r²SCAN run on A15 Ti3Ir in Pm-3n (remark: without LO-TO splitting) finished: highest Γ-point phonon frequency = 324 cm⁻¹
r2SCAN+U run on Cr2 Ga1 O6 Sc1 in R3 finished: Sc root mean square displacement (1D RMSD) at 298 K = 0.061 Å, Ga root mean square displacement (1D RMSD) at 298 K = 0.059 Å, Cr root mean square displacement (1D RMSD) at 298 K = 0.053 Å, O root mean square displacement (1D RMSD) at 298 K = 0.066 Å
r2SCAN + SOC run on AlVO4 in Cmcm, electrons finished: S (600 K, doping 1e+18 cm⁻³) = -877 μV K⁻¹, S (600 K, doping 1e+19 cm⁻³) = -678 μV K⁻¹, S (600 K, doping 1e+20 cm⁻³) = -480 μV K⁻¹, S (600 K, doping 1e+21 cm⁻³) = -282 μV K⁻¹
r²SCAN run on Ba6Re2ON6 in R-3 finished: nearest-neighbour Re–N distance = 1.81 Å, nearest-neighbour Ba–O distance = 2.72 Å
r2SCAN+U run on B1 Fe1 O4 Pb1 in Pnma, calculated at 300 K finished: median MFP of heat-carrying phonons = 37 nm, median heat-carrier speed = 2.1 km s⁻¹, median lifetime of the phonons responsible for heat conduction = 16 ps
r²SCAN run on Cl1 La3 O8 Si2 in C2/c finished: O a-axis RMS displacement at 298 K = 0.100 Å, square root of the b-axis mean-square displacement of O at 298 K = 0.089 Å, root mean square atomic displacement (O, ∥ c, 298 K) = 0.086 Å, Cl a-axis RMS displacement at 298 K = 0.111 Å, square root of the b-axis mean-square displacement of Cl at 298 K = 0.111 Å, root mean square atomic displacement (Cl, ∥ c, 298 K) = 0.283 Å
r2SCAN+rVV10 run on C5H8F4N2O in C2/c (remark: without LO-TO splitting) finished: highest Γ-point phonon frequency = 3105 cm⁻¹
r²SCAN run on half-Heusler ZrCoSb, calculated at 600 K finished: frequency at 50% cumulative lattice thermal conductivity = 115 cm⁻¹, frequency at 90% cumulative lattice thermal conductivity = 188 cm⁻¹
r2SCAN + SOC run on Ca1 Li1 N1 in Pnma, n-type carriers finished: peak thermoelectric power factor per relaxation time at room temperature = 2.3 ×10¹⁰ W/(m K² s), peak thermoelectric power factor per relaxation time at 600 K = 6.4 ×10¹⁰ W/(m K² s), peak thermoelectric power factor per relaxation time at 900 K = 13 ×10¹⁰ W/(m K² s)
r²SCAN run on Ba3B6O11(OH)2 in Pc, at 300 K finished: single-grain lattice thermal conductivity κl (a axis, 100 nm grain) = 2.1 W/(m·K), single-grain lattice thermal conductivity κl (b axis, 100 nm grain) = 0.82 W/(m·K), lattice thermal conductivity κL of an individual 100 nm crystallite along the c axis = 0.71 W/(m·K)
PBEsol+U run on Sr3NiIrO6 in R-3c finished: low-frequency dielectric constant = 14.9
r²SCAN run on Na2 O11 Si4 Zr1 in C2/c finished: atomic volume = 13.1 Å³/atom; vs expt.: volume = 12.78 Å³/atom (diffraction)